Computed values

NbTaSb₂ in Imm2, #44 | DFT (LDA) | density 10.54 g/cm³ | mean distance to the nearest neighbour 2.759 Å | lattice constant a 3.671 Å | lattice constant b 3.694 Å | lattice constant c 12.02 Å | mean distance from the Sb site to its 6 nearest neighbours 2.768 Å
NiCrO4 in Pnma | DFT-PBEsol | density 4.313 g/cm³ | mean distance to the nearest neighbour 1.697 Å | lattice constant a 9.947 Å | lattice constant b 5.740 Å | lattice constant c 4.711 Å | mean distance from the Ni site to its 6 nearest neighbours 2.009 Å
rock salt AlAs | DFT-PBEsol | density 4.666 g/cm³ | mean distance to the nearest neighbour 2.627 Å | lattice constant a 5.254 Å | mean distance from the As site to its 6 nearest neighbours 2.627 Å [experiment: AlAs (zincblende, F-43m): density = 3.76 g/cm³ (calculated from lattice parameter)]
IrPtCo₂Si₄ in Pm, #6 | DFT-PBEsol | density 9.949 g/cm³ | mean distance to the nearest neighbour 2.294 Å | lattice constant a 5.328 Å | lattice constant b 3.222 Å | lattice constant c 6.003 Å | β of the conventional cell 90.15 °
ZnCoTe2 in Pmmm | DFT-PBEsol | density 7.882 g/cm³ | mean distance to the nearest neighbour 2.712 Å | lattice constant a 3.827 Å | lattice constant b 3.843 Å | lattice constant c 5.437 Å | mean distance from the Co site to its 6 nearest neighbours 2.714 Å
Hf₂N₂O in I4/mmm, #139 | DFT-PBEsol | density 7.829 g/cm³ | mean distance to the nearest neighbour 2.012 Å | lattice constant a 3.966 Å | lattice constant c 10.81 Å | mean distance from the Hf site to its 4 nearest neighbours 2.079 Å
MgGaInO₄ in R3m, #160 | DFT-PBE | density 5.359 g/cm³ | mean distance to the nearest neighbour 2.011 Å | lattice constant a 3.384 Å | lattice constant c 25.58 Å | mean distance from the Mg site to its 4 nearest neighbours 2.004 Å
CuAl2-type NiTa₂ in I4/mcm, #140 | DFT-r2SCAN | density 15.03 g/cm³ | mean distance to the nearest neighbour 2.558 Å | lattice constant a 6.195 Å | lattice constant c 4.843 Å | mean distance from the Ta site to its 15 nearest neighbours 2.984 Å [experiment: a = 6.216, c = 4.872 Å (diffraction)]
Ni₂PtFe in Pmm2, #25 | DFT-PBE | density 12.21 g/cm³ | mean distance to the nearest neighbour 2.544 Å | lattice constant a 3.662 Å | lattice constant b 3.716 Å | lattice constant c 7.360 Å | mean distance from the Pt site to its 12 nearest neighbours 2.643 Å
YSi₂NbO₈ in I4̄m2, #119 | DFT-PBEsol | density 4.598 g/cm³ | mean distance to the nearest neighbour 1.722 Å | lattice constant a 6.669 Å | lattice constant c 5.943 Å | mean distance from the Y site to its 8 nearest neighbours 2.277 Å
In₂CdSe₂Te₂ in Aem2, #39 | DFT-PBE | density 5.275 g/cm³ | mean distance to the nearest neighbour 2.710 Å | lattice constant a 8.698 Å | lattice constant b 8.987 Å | lattice constant c 12.16 Å
ScGa2AlO6 in R3 | DFT-PBE | density 5.012 g/cm³ | mean distance to the nearest neighbour 1.939 Å | lattice constant a 5.072 Å | lattice constant c 13.71 Å | mean distance from the Sc site to its 6 nearest neighbours 2.133 Å
Hf₂LaNaO₆ in P4/mmm, #123 | DFT-PBEsol | density 7.545 g/cm³ | mean distance to the nearest neighbour 2.195 Å | lattice constant a 4.052 Å | lattice constant c 8.244 Å | mean distance from the Hf site to its 6 nearest neighbours 2.052 Å
Zn₃S₂Se in Cm, #8, Cm-type ordering | DFT (LDA) | density 4.782 g/cm³ | mean distance to the nearest neighbour 2.313 Å | lattice constant a 6.607 Å | lattice constant b 11.44 Å | lattice constant c 6.609 Å | β of the conventional cell 109.5 °
HfZr3O8 in Immm | DFT-PBE | density 6.183 g/cm³ | mean distance to the nearest neighbour 2.106 Å | lattice constant a 6.914 Å | lattice constant b 6.922 Å | lattice constant c 13.02 Å | mean distance from the Zr site to its 6 nearest neighbours 2.117 Å
AlScN₂ in P3m1, #156 | DFT-PBE | density 3.305 g/cm³ | mean distance to the nearest neighbour 1.962 Å | lattice constant a 3.329 Å | lattice constant c 15.70 Å | mean distance from the Sc site to its 4 nearest neighbours 2.066 Å